Calculated properties

formula  symmetry  case  theory  result  experiment
Ga2Al3As3Sb2  I-4m2  -  r2SCAN  formation energy per atom -0.4 eV/atom  -
Ca₃V₂O₈  No. 12  Zr-for-vanadium substitution (Zr_V), 1/8 substitution  r²SCAN+D3(BJ)-ATM  calculated largest spacing between adjacent energy levels near the Fermi level 3.151 eV; calculated occupied-unoccupied gap 0.619 eV  undoped Ca3V2O8 (R3c): optical gap = 3.55 eV (powder, UV-vis diffuse reflectance onset)
KInSbH (112̄0) surface  No. 160  d_slab = 9.1 Å  HSE06  calculated smallest valence-to-conduction band gap at the same k-point 1.783 eV  -
KNa2NiO2  I4/mmm  -  PBEsol  spin polarization near E_F -97.56 %; largest atomic spin magnetic moment 0.728 μB  -